First-principles data

With optB88-vdW, we obtain for YSc2InN4 in I-4m2 (+1.5% biaxial strain in the (001) plane) a volume of 13.0 Å³/atom.
With DFT-LDA, we obtain for hcp cadmium metal a volume of 20.0 Å³/atom. Experimentally, it has a volume of 21.59 Å³/atom (diffraction).
With DFT (PBEsol), we obtain for ZrTa2C3 in P21/m (+1% [001] uniaxial strain) a volume of 11.5 Å³/atom.
With DFT (PBE), we obtain for rhombohedral antimony a volume of 31.8 Å³/atom. In the lab, it shows a volume of 30.21 Å³/atom (299 K, diffraction).
With DFT (PBEsol), we obtain for Na2Te3 in Cmce a volume of 30.3 Å³/atom.
Calculations on CuAu-I-type GaAs0.5Sb0.5 (-1% [001] uniaxial strain) with PW91 yield a volume of 27.2 Å³/atom.
Calculations on HfNbO4 in R-3m (biaxial ε∥ = -2%, (0001) plane) with DFT (PBEsol) yield a volume of 10.2 Å³/atom.
With MACE-MPA-0 (machine-learned potential), we obtain for Ru3RhAl4 in P4/mmm (P4/mmm atomic arrangement with 50% mixed pairs) a volume of 13.6 Å³/atom.
Calculations on ordered Hg0.5Zn0.5Te in R3m with DFT (PBE) yield a volume of 33.5 Å³/atom.
Calculations on Ni2Al in P-3m1 (+3% uniaxial strain along [11-20]) with SevenNet-0 (machine-learned potential) yield a volume of 11.7 Å³/atom.
Calculations on B2 ZrRu in Pm-3m with r2SCAN meta-GGA yield a volume of 17.3 Å³/atom. In the lab, it shows a volume of 17.16 Å³/atom (diffraction).
Calculations on In2AlSb3 in P3m1 with DFT (PBE) yield a volume of 34.0 Å³/atom.
With DFT (PBE), we obtain for NaBiTeSe in P3m1 (P3m1 atomic arrangement with 67% mixed pairs) a volume of 39.7 Å³/atom.
Calculations on fcc nickel with DFT (PBE) yield a volume of 10.9 Å³/atom. Experiment gives it a volume of 10.94 Å³/atom (diffraction).
Calculations on NaCl-type barium sulphide with AM05 yield a volume of 32.5 Å³/atom. Experimentally, BaS (Fm-3m) has a volume of 32.58 Å³/atom (diffraction).
Calculations on ordered Cs0.5K0.5HF2 in I422 (biaxial ε∥ = +0.8%, (001) plane) with DFT (PBEsol) yield a volume of 16.2 Å³/atom.
Calculations on ordered Hf0.25Ti0.75O2 in P2 with GFN1-xTB (tight binding) yield a volume of 9.7 Å³/atom.
With Tersoff (force field), we obtain for α-cristobalite SiO2 in P41212 (-0.5% uniaxial strain along [001]) a volume of 15.3 Å³/atom. Measurements on unstrained SiO2 (P41212) find a volume of 14.40 Å³/atom (338 K, diffraction).
Calculations on CdZn5O6 in P31m with DFT (PBE) yield a volume of 13.1 Å³/atom.
Calculations on MgSc2S4 in Fd-3m with PET-OMat-S (machine-learned potential) yield a volume of 21.9 Å³/atom. Measurements on MgSc2S4 (Fd-3m) find a volume of 21.43 Å³/atom (diffraction).
With DFT-LDA, we obtain for ordered MoS1.5Te0.5 in P-6m2 (biaxial ε∥ = +2%, (0001) plane) a volume of 19.3 Å³/atom.
Calculations on Pb3ZnSe4 in R-3m with GFN1-xTB (tight binding) yield a volume of 24.9 Å³/atom.
Calculations on alpha-iron(III) oxide (biaxial ε∥ = +1.5%, (0001) plane) with DFT (PBE) yield a volume of 10.3 Å³/atom. Experimentally, unstrained Fe2O3 (R-3c) has a volume of 10.04 Å³/atom (diffraction).
Calculations on AlGaSe2Te in R3m with r2SCAN+D3(BJ)-ATM yield a volume of 23.6 Å³/atom.